Simulation summary

* K3W4O12 (space group Im-3m), +2% uniaxial strain along [001]: GGA-PBE N(E) within ~0.4 eV of EF 0.178 states/eV per atom
* magnesium yttrium chromium oxide MgYCr3O8 (space group Cm, no. 8): PBE+U maximum spin magnetic moment on a single atom 2.950 μ_B
* hafnium oxide Hf8O13 (space group R-3, no. 148), +0.8% biaxial strain in the (10-10) plane: PBE0@PBE theoretical minimum direct band gap 2.061 eV
* P1 Pb1 Sb1 Zn2 (space group P4mm, no. 99): LDA N(E) within ~0.2 eV of EF 0.391 states/eV per atom
* Ge7Si9 (space group Pm): GFN1-xTB (tight binding) (remark: doubtful: the gap is so narrow that the bands may be crossed or inverted) theoretical minimum direct band gap 0.162 eV
* indium lead phosphide In2PbP2 (space group Cmcm, no. 63), on the lattice of Au2PbP2: GGA-PBE (remark: doubtful) N(E) within ~0.2 eV of EF 0.384 states/eV per atom
* intermetallic NbRe3 (space group Cmmm, no. 65): r²SCAN ρ 17.50 g/cm3, ⟨dNN⟩ 2.689 Å, length of lattice vector a 3.136 Å, cell length b 4.432 Å, length of lattice vector c 8.898 Å, average Re-site bond length (first coordination sphere) 2.854 Å
* intermetallic Ni3Pd3Sn2 (space group Pmm2, no. 25): r²SCAN N(E) within ~0.2 eV of EF 0.521 states/eV per atom
* hafnium titanium niobium nitride Hf2Ti2NbN5 (space group R3m, no. 160), -0.5% biaxial strain in the (0001) plane: GGA-PBE strain perpendicular to the (0001) plane 0.438 %
* ordered Cd0.5Hg0.5S0.5Te0.25Se0.25 (space group Pm, no. 6), +1.6% uniaxial strain along [001]: Stillinger-Weber (force field) V/N 28 A^3/atom
* Hf1 O8 Si2 Sn1 (space group I-4, no. 82): LAK (remark: doubtful: it includes the strain energy of another functional's geometry) ΔHf -2.9 eV/atom
* thorium nickel germanide ThNi2Ge2 (space group I4/mmm, no. 139), -0.75% biaxial strain in the (001) plane: r²SCAN length of lattice vector a 4.132 Å, length of lattice vector c 9.740 Å, ρ 9.878 g/cm3, ⟨dNN⟩ 2.528 Å, smallest first-neighbour distance of thorium 3.193 Å, longest Th–X distance (X = first-shell neighbor) 3.579 Å; vs measured: unstrained ThNi2Ge2 (ThCr2Si2 type, I4/mmm): a = 4.161, c = 9.677 Å
* cubic pyrochlore Bi2Ti2O7: r²SCAN ΔHf -2.4 eV/atom
* NaCl-type LiBr, at 20 GPa: RPBE V/N 15 A^3/atom; vs measured: LiBr (Fm-3m) at ambient pressure: volume = 20.81 Å³/atom (diffraction)
* ordered Ge0.5Si0.5O2 (space group F-43m, no. 216): PBE+U νH 0.357, isotropic aggregate VP 8.694 km/s, aggregate shear-wave velocity VS 4.098 km/s, elastic-constant Debye temperature TD 512.4 K
* InScO3 (space group Cm): LDA effective mass of electrons 0.39 mₑ
* AgAlTe2 (space group P3m1): GGA-PBEsol ΔHf -0.2 eV/atom
* intermetallic Ir3Cu3Al2 (space group R-3m, no. 166): GGA-PBEsol (remark: doubtful: it includes the strain energy of another functional's geometry) ΔHf -0.1 eV/atom
* Cl2 O1 Ru1, two-dimensional structure, +1% biaxial strain in its plane: GGA-PBE lowest Γ-point phonon frequency excluding acoustic modes (imaginary reported as negative) 129.7 cm^-1
* body-centered cubic Au: r2SCAN+rVV10 V/N 17 A^3/atom; vs measured: Au (Fm-3m): volume = 16.96 Å³/atom (diffraction)
* B7 In1 N8 (space group Imm2, no. 44): LDA (remark: doubtful) effective mass of electrons 0.83 mₑ
* intermetallic SrVBi2 (space group I4/mmm, no. 139), -1% biaxial strain in the (001) plane: SevenNet-0 (machine-learned potential) strain energy per atom 1.397 meV atom⁻¹, half-trace of the in-plane stress tensor (compression negative) -0.742 GPa
* O6 Si2 Sn1 (space group C2/c, no. 15), +1% biaxial strain in the (100) plane: SevenNet-0 (machine-learned potential) strain energy per atom 1.655 meV atom⁻¹, half-trace of the in-plane stress tensor (compression negative) 2.099 GPa
* lithium bismuth niobium oxide Li2BiNbO6 (space group R3, no. 146): GGA-PBE ΔHf -1.9 eV/atom